DFT results

- bismuth tantalate (BiTaO4) in Pnna, No. 52: PBEsol cell volume per atom 13.8 A^3/atom; vs measured: volume 13.72 Å³/atom (diffraction)